DFT results

| compound | expt. | functional | remark | result |
|---|---|---|---|---|
| face-centered cubic Co | C12 = 160 GPa (298 K), C44 = 92 GPa (298 K), Poisson's ratio = 0.337 (β (fcc), 298 K); Co (P63/mmc): longitudinal speed of sound = 5.73 km/s (298 K), transverse speed of sound = 3000 m/s, or 3 km/s; Co (cubic close-packed (fcc), nanocrystalline, Fm-3m): ordered moment = 1.8 μB (film, 21.6 nm, for Co, 300 K, SQUID magnetometry) | optB86b-vdW | - | elastic stiffness c12 185.9 GPa; elastic stiffness c44 154.3 GPa; largest atomic spin magnetic moment 1.629 μB; Poisson's ratio (Voigt–Reuss–Hill average) 0.296; longitudinal sound speed in the polycrystalline material 6.344 km/s; transverse sound velocity v_t of the polycrystalline aggregate 3.416 km/s |
| α-Fe | C12 = 141 GPa (α, single crystal), C44 = 116.4 GPa (bcc, single crystal, 298 K), ordered moment = 2.18 μB (for Fe, spin moment, 3d plus 4s, neutron diffraction), Poisson's ratio = 0.291 (bcc), longitudinal speed of sound = 5.85 km/s (293 K, isotropic solid), transverse speed of sound = 3240 m/s, or 3.24 km/s (293 K) | AM05 | - | elastic stiffness c12 165.7 GPa; elastic stiffness c44 124.1 GPa; largest atomic spin magnetic moment 2.134 μB; Poisson's ratio (Voigt–Reuss–Hill average) 0.298; longitudinal sound speed in the polycrystalline material 6.346 km/s; transverse sound velocity v_t of the polycrystalline aggregate 3.403 km/s |
| Ni | C12 = 143.2 GPa (single crystal, 303 K, rectangular parallelepiped resonance), Poisson's ratio = 0.3 (fcc), longitudinal speed of sound = 6.04 km/s (polycrystal, 295 K) | DFT (PBEsol) | doubtful | elastic stiffness c12 182.1 GPa; Poisson's ratio (Voigt–Reuss–Hill average) 0.290; longitudinal sound speed in the polycrystalline material 6.331 km/s |